Simulation summary

- tetragonal ReLaK2N4 in I-4: PBEsol formation energy -0.66 eV atom⁻¹
- orthorhombic Ga2Tl2Se3S in Fmm2: HSE06 calculated lowest direct band-gap energy E_dir 1.090 eV
- LaPtGe2Si in I4mm: PET-OMat-S (machine-learned potential) second-order elastic constant C44 49.52 GPa, Poisson's ratio νH in the Hill approximation 0.311, vL (polycrystal) 4.373 km/s, vt (polycrystal) 2.289 km/s, θD from the mean sound velocity 281.7 K
- monoclinic Hf4Cd3MgN8 in C2: HSE06 calculated energy gap 2.77 eV
- monoclinic SnNiCu4 in C2: PBEsol formation energy 0.00 eV atom⁻¹
- orthorhombic AuZnRbTe2 in Cmme, +2.4% isotropic strain within the (010) plane: PBEsol volume 33.0 Å³/atom
- CoPt5 in Amm2: PBEsol volume 14.5 Å³/atom
- 4H hexagonal silver, -2% [11-20] uniaxial strain: r2SCAN DOS within ~0.2 eV of EF 0.262 states/eV per atom, average electron speed at the Fermi level 14.46 10⁵ m/s, energy relative to the unstrained structure 1.925 meV per atom, uniaxial stress (+ tensile, − compressive) -2.403 GPa
- triclinic C14H6Mn2O6 in P-1, 6 GPa: HSE06+D3 volume 9.5 Å³/atom [measured: C14H6Mn2O6 (P-1) at ambient pressure: volume = 12.14 Å³/atom (150 K, diffraction)]
- cubic Pb3GeO5 in P-43m: rSCAN conduction-band effective mass 0.24 m_0
- rhombohedral TaTi2MgO6 in R3: r2SCAN volume 10.6 Å³/atom
- trigonal AlSiO3 in P-31m, +2% strain along the [1-100] axis, no transverse cell relaxation: r2SCAN hole eff. mass (directional harmonic avg.) 0.846 m_0, energy relative to the unstrained structure 4.975 meV per atom, uniaxial stress (+ tensile, − compressive) 7.277 GPa
- orthorhombic In6Mg2SrBa in C222: AM05 DOS within ~0.2 eV of EF 0.299 states/eV per atom
- tetragonal Pd8Cr in I4/mmm, ferromagnetic (101) planes stacked antiferromagnetically: r2SCAN DOS within ~0.4 eV of EF 1.274 states/eV per atom, largest on-site spin moment 3.224 μ_B
- rhombohedral Co3Ge2S2 in R-3m, [0001]–[1-100] shear strain: +4.5%: PBEsol average nearest-neighbor distance 2.234 Å, shortest center-to-vertex distance in the Co coordination polyhedron 2.117 Å, longest Co bond length in the first coordination shell 2.143 Å
- Cd6SSe3Te2 in P3m1: PET-OMAD-S (machine-learned potential) B0 63 GPa
- orthorhombic TiZnCu2S4 in Pmn21: CAM-B3LYP calculated lowest direct band-gap energy E_dir 4.801 eV
- trigonal TlMgO6Br in P312: SevenNet-0 (machine-learned potential) volume 12.4 Å³/atom
- tetragonal Ir5CrAs in P4/mmm, at the lattice parameters of CrPt5As: r2SCAN DOS within ~0.2 eV of EF 0.673 states/eV per atom, degree of spin polarisation around EF 26.86 %, largest on-site spin moment 1.991 μ_B
- tetragonal Pt4W in I4/m: EAM (force field) lowest ω_opt(Γ) (< 0 if imaginary) 86.01 cm-1
- monoclinic PtCo2 in C2/m, up-up-down-down spin configuration: PBEsol net spin moment 0.00 Bohr magnetons per atom
- monoclinic Pd4FeMn3 in P2/m, (001)-plane biaxial strain: +1%, cell clamped out of plane: PBEsol DOS within ~0.2 eV of EF 0.708 states/eV per atom, degree of spin polarisation around EF -55.75 %, largest on-site spin moment 3.837 μ_B, energy relative to the unstrained structure 3.074 meV per atom, average in-plane normal stress (+ tensile, − compressive) 3.664 GPa
- trigonal AlInScN3 in P3m1, +1.2% [0001] uniaxial strain: r2SCAN volume 13.5 Å³/atom
- hexagonal CoFe3Mo2 in P63/mmc: MACE-MPA-0 (machine-learned potential) B0 202 GPa